Q: What does PBEsol give for U2Ni2In (No. 127)?
A: The mean atomic volume is 18.2 Å³/atom.

Task: estimate the PBEsol result for CuAu-ordered InGaP2.
Answer: mean atomic volume 22.6 Å³/atom

Task: estimate the PBEsol result for Mn2MoN (No. 160).
Answer: mean atomic volume 10.4 Å³/atom

Task: estimate the r2SCAN+SOC result for ScAlSi2 (No. 164).
Answer: mean atomic volume 17.8 Å³/atom

Task: estimate the r2SCAN result for Hf2SnC MAX phase (No. 194).
Answer: mean atomic volume 17.3 Å³/atom

Task: estimate the PET-OMat-S (machine-learned potential) result for WCr4Al (No. 216).
Answer: mean atomic volume 12.9 Å³/atom

Task: estimate the PBEsol result for HfSn2GeO8 (No. 65).
Answer: mean atomic volume 11.5 Å³/atom

Q: What does PET-OMat-S (machine-learned potential) give for AlMo5 (No. 65)?
A: The mean atomic volume is 15.6 Å³/atom.

Task: estimate the BEEF-vdW result for Sr2TeI2 (No. 166).
Answer: mean atomic volume 45.6 Å³/atom

Q: What does PBE0 give for 2H-InAs?
A: The mean atomic volume is 28.3 Å³/atom.
Measurements on InAs (F-43m) find a volume of 27.79 Å³/atom (diffraction).

Task: estimate the HSE06+D3 result for Sc2CI2 (P-3m1) (-1.5% biaxial strain in the (0001) plane).
Answer: mean atomic volume 22.7 Å³/atom

Task: estimate the SCAN+rVV10 result for Hf3Zr2Se7Te3 (P3m1).
Answer: mean atomic volume 26.9 Å³/atom

Q: What does LDA give for C40 NbSi2 (P6222)?
A: The mean atomic volume is 14.3 Å³/atom.
In experiments on it, the volume is 14.60 Å³/atom (diffraction).

Task: estimate the r2SCAN result for NiPtCuAl3 (Pmm2).
Answer: mean atomic volume 15.9 Å³/atom

Task: estimate the MS0 result for NiAs-type BaO.
Answer: mean atomic volume 20.5 Å³/atom

Task: estimate the MACE-MPA-0 (machine-learned potential) result for MgSiO3 (No. 14) (+3% biaxial strain in the (100) plane).
Answer: mean atomic volume 11.5 Å³/atom
In the lab, unstrained MgSiO3 (Pbca) shows a volume of 10.41 Å³/atom (diffraction).

Task: estimate the r2SCAN result for CsRbCu2SbP (No. 164).
Answer: mean atomic volume 29.2 Å³/atom

Q: What does MACE-MPA-0 (machine-learned potential) give for LiAlO2 (No. 160)?
A: The mean atomic volume is 10.5 Å³/atom.
Measurements on LiAlO2 (P41212) find a volume of 10.52 Å³/atom (diffraction).

Q: What does MACE-MPA-0 (machine-learned potential) give for ScTe (No. 194) (+1.5% biaxial strain in the (10-10) plane)?
A: The mean atomic volume is 25.8 Å³/atom.
Experimentally, unstrained ScTe (P63/mmc) has a volume of 24.71 Å³/atom (293 K, diffraction).

Task: estimate the EAM (force field) result for Ti4Mo (R-3m).
Answer: mean atomic volume 17.3 Å³/atom

Q: What does vdW-DF-C09 give for chalcopyrite ZnGeAs2 (No. 122) (at 0.5 GPa)?
A: The mean atomic volume is 23.0 Å³/atom.
As measured, ZnGeAs2 (I-42d) at ambient pressure has a volume of 22.40 Å³/atom (diffraction).

Task: estimate the PBEsol result for Hf3Zr2N4 (C2/m) (at 7.5 GPa).
Answer: mean atomic volume 12.4 Å³/atom

Q: What does HSE06 give for Ti6CrOsRu4 (Immm) (remark: doubtful)?
A: The mean atomic volume is 14.5 Å³/atom.

Task: estimate the PBEsol result for CdHg3S4 (No. 215) (+3% biaxial strain in the (110) plane).
Answer: mean atomic volume 26.1 Å³/atom